We ran vdW-DF-cx on antifluorite potassium sulphide and found that its enthalpy of formation is -1.1 eV/atom. As measured, it has a formation enthalpy of -380.7 kJ/mol (298 K). When RhLa (space group Cmcm) is calculated with rev-vdW-DF2, the enthalpy of formation is -0.7 eV/atom. Experiment gives it a formation enthalpy of -113 kJ/mol (298 K, high temperature calorimetry). When AlB2-type zirconium diboride is calculated with optB86b-vdW, the volume is 10 Å^3/atom. Measurements on it find a volume of 10.18 Å³/atom (diffraction). When 1T-zirconium disulfide (structure relaxed with r2SCAN+rVV10) is calculated with HISS, the calculated bandgap is 2.1 eV. Experimentally, it has a band gap of 1.68 eV (C6, indirect). When gadolinium orthoferrite (space group Pnma) is calculated with HSEsol, the unit-cell parameter a is 5.564 Å, the unit-cell edge length b is 7.597 Å and the length of lattice vector c is 5.295 Å. When GdFeO3 (Pnma) is measured, a = 5.596, b = 7.656, c = 5.335 Å (powder XRD, on the paper's own axes). We ran vdW-DF3-opt2 on B20 cobalt monosilicide (space group P2$_1$3) and found that its m$_{spin}$(Co) is 0.00 μB. When alpha-SnSe (space group Pnma) is calculated with vdW-DF3-opt2, the compression modulus is 32 GPa. Experimentally, it has a bulk modulus of 31 GPa (isothermal). We ran G0W0 from PBE on CsGeB$_3$O$_7$ (space group Pna2$_1$) (structure relaxed at the r²SCAN level) and found that its calculated minimum direct energy gap is 8.00 eV. As measured, it has a band gap of 5.76 eV. When scheelite lithium gadolinium fluoride is calculated with revPBE+D3, the enthalpy of formation is -3.7 eV/atom. We ran rVV10 on Sr (space group Fm-3m) and found that its longitudinal sound speed c$_l$ is 2.86 km/s, its shear-wave speed is 1.61 km/s and its Debye temperature θ$_D$ is 132 K. As measured, it has a longitudinal speed of sound of 2.7 km/s, a transverse speed of sound of 1.45 km/s and a Debye temperature of 147 K (0 K, calorimetric). We ran MS2 on RuSe2 (space group Pa-3) and found that its unit-cell parameter a is 5.946 Å. Measurements on RuSe2 (Pa-3) find a = 5.93 Å (C2 (pyrite type), diffraction). We ran optB88-vdW on ZrGeTe$_4$ (space group Cmc2$_1$) and found that its volume is 30 Å^3/atom. Experimentally, it has a volume of 29.04 Å³/atom (150 K, diffraction).